* Sr2Bi2MnO6 in Imm2: r2SCAN largest site-resolved magnetic moment 3.27 Bohr magnetons, saturation magnetisation μ_0M_s 0.00 T, magnitude of the spin polarization at the Fermi level 0.0 %, energetic preference for ferromagnetism over the lowest-lying alternative ordering -11 meV per magnetic atom
* orthorhombic iron monoxide (FeO) in Immm, #71: r²SCAN+U (remark: the magnetic order is undecided) largest site-resolved magnetic moment 3.45 Bohr magnetons, saturation magnetisation μ_0M_s 0.00 T; vs experiment: FeO (Fm-3m): ordered moment = 4.03 μB (for Fe, for the composition Fe₀.₉₉O, at 8 K, by neutron diffraction, on a powder)
* rhombohedral cobalt zirconium hexafluoride (CoZrF6) in R-3m, #166: r²SCAN+U largest site-resolved magnetic moment 2.66 Bohr magnetons, saturation magnetisation μ_0M_s 0.00 T, energetic preference for ferromagnetism over the lowest-lying alternative ordering -1 meV per magnetic atom
* KCoTeCl in P4/nmm: r²SCAN+rVV10 largest site-resolved magnetic moment 2.11 Bohr magnetons, saturation magnetisation μ_0M_s 0.00 T, energetic preference for ferromagnetism over the lowest-lying alternative ordering -137 meV per magnetic atom
* triclinic Cr(OH)2 in P1, #1: r2SCAN largest site-resolved magnetic moment 3.01 Bohr magnetons, saturation magnetisation μ_0M_s 0.00 T, energetic preference for ferromagnetism over the lowest-lying alternative ordering -52.5 meV per magnetic atom
* MnOF in P41212: HSE06 largest site-resolved magnetic moment 3.33 Bohr magnetons, saturation magnetisation μ_0M_s 0.00 T, energetic preference for ferromagnetism over the lowest-lying alternative ordering -5 meV per magnetic atom
* Li3Cr2O5 in P-1: r²SCAN+U largest site-resolved magnetic moment 2.27 Bohr magnetons, saturation magnetisation μ_0M_s 0.00 T, energetic preference for ferromagnetism over the lowest-lying alternative ordering -6 meV per magnetic atom
* triclinic CeCrTaO6 in P-1, #2: PBE largest site-resolved magnetic moment 2.12 Bohr magnetons, saturation magnetisation μ_0M_s 0.29 T, energetic preference for ferromagnetism over the lowest-lying alternative ordering 0.7 meV per magnetic atom
* orthorhombic CoVO3 in Cmcm, #63: r²SCAN+U largest site-resolved magnetic moment 2.52 Bohr magnetons, saturation magnetisation μ_0M_s 0.66 T, energetic preference for ferromagnetism over the lowest-lying alternative ordering 7 meV per magnetic atom
* cubic RbGdO2 in Fd-3m, #227: PBE largest site-resolved magnetic moment 6.81 Bohr magnetons, saturation magnetisation μ_0M_s 0.00 T, energetic preference for ferromagnetism over the lowest-lying alternative ordering -5 meV per magnetic atom
* triclinic MnAlO3 in P-1, #2: r²SCAN+U largest site-resolved magnetic moment 3.28 Bohr magnetons, saturation magnetisation μ_0M_s 0.00 T, energetic preference for ferromagnetism over the lowest-lying alternative ordering -40 meV per magnetic atom
* NASICON FeTi4(PO4)6: r²SCAN+U (remark: the magnetic order is undecided) largest site-resolved magnetic moment 3.56 Bohr magnetons, saturation magnetisation μ_0M_s 0.11 T
* tetragonal Li2VRhAs2 in P-4m2, #115: r2SCAN largest site-resolved magnetic moment 1.35 Bohr magnetons, saturation magnetisation μ_0M_s 0.00 T, magnitude of the spin polarization at the Fermi level 0.0 %, energetic preference for ferromagnetism over the lowest-lying alternative ordering -7 meV per magnetic atom
* cubic Ti2CoBe in Fm-3m, #225: PBE largest site-resolved magnetic moment 0.98 Bohr magnetons, saturation magnetisation μ_0M_s 0.00 T, magnitude of the spin polarization at the Fermi level 0.0 %, energetic preference for ferromagnetism over the lowest-lying alternative ordering -32 meV per magnetic atom
* trigonal FeRh2O5H in P-3m1, #164: r²SCAN+rVV10 largest site-resolved magnetic moment 3.49 Bohr magnetons, saturation magnetisation μ_0M_s 0.00 T, energetic preference for ferromagnetism over the lowest-lying alternative ordering -363 meV per magnetic atom
* cubic Co8VS8 in Fm-3m, #225: PBEsol largest site-resolved magnetic moment 1.66 Bohr magnetons, saturation magnetisation μ_0M_s 0.00 T, magnitude of the spin polarization at the Fermi level 0.0 %, energetic preference for ferromagnetism over the lowest-lying alternative ordering -36 meV per magnetic atom
* orthorhombic NaPrTc2O6 in Pmn21, #31: r²SCANh (remark: 4f moments left out) largest site-resolved magnetic moment 1.58 Bohr magnetons, saturation magnetisation μ_0M_s 0.00 T, energetic preference for ferromagnetism over the lowest-lying alternative ordering -228 meV per magnetic atom
* eldfellite (sodium ferric sulfate): r²SCAN+U largest site-resolved magnetic moment 4.03 Bohr magnetons, saturation magnetisation μ_0M_s 0.00 T, energetic preference for ferromagnetism over the lowest-lying alternative ordering -5 meV per magnetic atom
* α-dicobalt silicate: r²SCAN+U largest site-resolved magnetic moment 2.62 Bohr magnetons, saturation magnetisation μ_0M_s 0.00 T, energetic preference for ferromagnetism over the lowest-lying alternative ordering -10 meV per magnetic atom; vs experiment: ordered moment = 3.35 μB (single crystal, for Co, 2.5 K, Co2 (4c) site, neutron diffraction)
* MgNi(CN)2 in R-3m: r2SCAN (remark: the magnetic order is undecided) largest site-resolved magnetic moment 0.33 Bohr magnetons, saturation magnetisation μ_0M_s 0.04 T, magnitude of the spin polarization at the Fermi level 9 %, energetic preference for ferromagnetism over the lowest-lying alternative ordering 1 meV per magnetic atom
* monoclinic Na4Ni2Mn3O10 in C2, #5: PBE largest site-resolved magnetic moment 2.42 Bohr magnetons, saturation magnetisation μ_0M_s 0.29 T, energetic preference for ferromagnetism over the lowest-lying alternative ordering -61.3 meV per magnetic atom
* orthorhombic chromic sulfide (Cr2S3) in Pbcn, #60: r2SCAN largest site-resolved magnetic moment 2.79 Bohr magnetons, saturation magnetisation μ_0M_s 0.84 T, energetic preference for ferromagnetism over the lowest-lying alternative ordering 20 meV per magnetic atom; vs experiment: Cr2S3 (β, R-3): ordered moment = 1.72 μB (for Cr, 4.2 K, Cr I site)
* NaFeCl4 in Cmcm: r²SCAN+rVV10 largest site-resolved magnetic moment 3.78 Bohr magnetons, saturation magnetisation μ_0M_s 0.00 T, energetic preference for ferromagnetism over the lowest-lying alternative ordering -4 meV per magnetic atom
* rhombohedral Li4YbAs2 in R-3m, #166: r²SCAN+rVV10 (remark: the magnetic order is undecided) largest site-resolved magnetic moment 0.10 Bohr magnetons, saturation magnetisation μ_0M_s 0.01 T, magnitude of the spin polarization at the Fermi level 79 %, energetic preference for ferromagnetism over the lowest-lying alternative ordering 1 meV per magnetic atom